{"formula": "GeSi3C3Sn", "sg": "P3m1", "case": "at 6 GPa", "xc": "PET-OMat-S (machine-learned potential)", "volume [Å³ per atom]": 13.4}
{"formula": "trigonal InGaAsBi", "sg": "P3m1, trigonal", "xc": "DFT (PBE)", "remark": "doubtful", "density of states within about 0.2 eV of the Fermi level [states/eV per atom]": 0.218}
{"formula": "monoclinic Al2Cu", "sg": "C2/m, monoclinic", "xc": "rSCAN", "density of states within about 0.2 eV of the Fermi level [states/eV per atom]": 0.262}
{"formula": "α-alumina", "sg": "R-3c, rhombohedral", "xc": "HSE06@PBE", "calculated smallest direct gap [eV]": 7.978, "measured": "band gap 8.8 eV (α, 300 K)"}
{"formula": "orthorhombic CsCoNiF6", "sg": "Imma, orthorhombic", "xc": "DFT (r2SCAN)", "net magnetic moment [μB per atom]": 0.22}
{"formula": "InSb", "sg": "P4/nmm", "xc": "r²SCAN+D4", "remark": "doubtful: it relaxed to a cell whose proportions differ from the given one's by over 8%", "volume [Å³ per atom]": 29.2, "measured": "InSb (F-43m): volume 34.12 Å³/atom (diffraction)"}
{"formula": "orthorhombic NbMo", "sg": "Cmmm, orthorhombic", "case": "-3% (001) biaxial strain, out-of-plane dimension fixed", "xc": "SCAN", "density of states within about 0.2 eV of the Fermi level [states/eV per atom]": 0.539, "mean Fermi velocity [10⁵ m/s]": 8.681, "energy relative to the unstrained cell [meV/atom]": 50.04, "mean in-plane stress, positive in tension [GPa]": -17.18}
{"formula": "monoclinic TiTaSi2", "sg": "Pm, monoclinic", "case": "at 2.5 GPa", "xc": "DFT (PBEsol)", "density of states within about 0.4 eV of the Fermi level [states/eV per atom]": 0.531}
{"formula": "trigonal Ga3AlP4", "sg": "P3m1, trigonal", "case": "under uniaxial strain of +1% in the [0001] direction", "xc": "WC", "mean electron effective mass [electron masses]": 0.28}
{"formula": "CuPt-type InGaAs2", "case": "-1% biaxial strain parallel to (0001)", "xc": "PET-OMAD-S (machine-learned potential)", "lowest optical phonon at the zone centre (negative if imaginary) [cm⁻¹]": 41.63}
{"formula": "WMo2N3", "sg": "Cmc21", "case": "at 5 GPa", "xc": "PET-MAD-S 1.6 (machine-learned potential)", "volume [Å³ per atom]": 9.8}
{"formula": "CdAg2Sn", "sg": "F-43m", "xc": "DFT (PBEsol)", "density [g/cm³]": 9.380, "mean distance to the nearest neighbour [Å]": 2.951, "lattice constant a [Å]": 6.814, "mean distance from the Ag site to its 8 nearest neighbours [Å]": 2.951}